Simulation summary

At the DFT-HSE06 level, C1 Si7 (Pmm2) (+1.2% uniaxial strain parallel to [010]) (remark: doubtful: the run may have ended in a false, metastable or unconverged electronic or spin state) shows a volume of 17.2 Å³/atom.
According to vdW-DF, Ir1 Pt1 Sn4 (P4/mmm) has a volume of 24.2 Å³/atom.
At the rVV10 level, Cu1 Sc1 Zr4 (P4/mmm) shows a volume of 21.7 Å³/atom.
At the AM05 level, Ag3 Ta1 Ti4 (P4/mmm) shows a volume of 16.6 Å³/atom.
In the lab, O3 Y2 (Ia-3) shows a volume of 15.07 Å³/atom (298 K, diffraction). According to DFT-PBEsol, O3 Y2 (R3̄c) has a volume of 14.3 Å³/atom.
According to DFT-PBEsol, Ga1 N2 Sc1 (Pmn2₁) has a volume of 12.7 Å³/atom.
At the Stillinger-Weber (force field) level, Cd4Zn3S6Se (R3m) (at 3 GPa) shows a volume of 22.1 Å³/atom.
According to DFT-HSE06, NbRu2RhAl2 (P4mm) has a volume of 14.1 Å³/atom.
At the DFT-r2SCAN level, MgCd3S3Se (Pm) shows a volume of 25.5 Å³/atom.
At the SevenNet-0 (machine-learned potential) level, L12 CrPd₃ (Pm3̄m) (remark: not the ground state) shows a volume of 15.0 Å³/atom.
At the WC level, I1 La1 Te1 (P4/nmm) shows a volume of 33.2 Å³/atom.
At the HISS+SOC level, Pb4 S1 Se2 Te1 (Cm) (-1% uniaxial strain parallel to [001]) shows a volume of 30.1 Å³/atom.
When Au2 Ga1 (Cmc21) is measured, the volume is 16.81 Å³/atom (diffraction). At the DFT-r2SCAN level, Au2 Ga1 (P6₃/mmc) shows a volume of 19.0 Å³/atom.
At the DFT-r2SCAN level, Al2Ga2P2NSb (Pmm2) shows a volume of 19.1 Å³/atom.
At the HISS level, Ga1 La1 Se1 Te1 (Pmc2₁) shows a volume of 26.8 Å³/atom.
According to DFT-r2SCAN, AlB2N2P (I-4m2) (at 20 GPa) has a volume of 8.7 Å³/atom.
When SbBiO4 (C2/c) is measured, the volume is 12.86 Å³/atom (293 K, diffraction). According to DFT-PBEsol, kyawthuite (SbBiO₄) (C2/c) has a volume of 13.4 Å³/atom.
According to OFR2, Si1 Ta1 (Pnma) (+1% uniaxial strain parallel to [001]) has a volume of 15.1 Å³/atom.
According to r2SCAN+SOC, Ir3 Rh3 V2 (P6̄m2) has a volume of 13.6 Å³/atom.
According to SCAN+rVV10, Al1 B1 N2 (P4̄m2) (-1.5% uniaxial strain parallel to [100]) has a volume of 7.9 Å³/atom.
Experiment gives unstrained CaZn2As2 (P-3m1) a volume of 21.03 Å³/atom (diffraction). According to DFT-PBEsol, CaZn2As2 (P-3m1) (-1% biaxial strain in the (0001) plane) has a volume of 20.1 Å³/atom.
According to DFT-PBEsol, Li1 Na2 Sb1 (P6₃/mmc) has a volume of 25.5 Å³/atom.
At the DFT-HSE06 level, Ga1 Hf1 Pt1 (P6̄m2) shows a volume of 17.0 Å³/atom.
According to DFT-PBEsol, Ga1 Si1 Zr4 (I422) has a volume of 19.3 Å³/atom.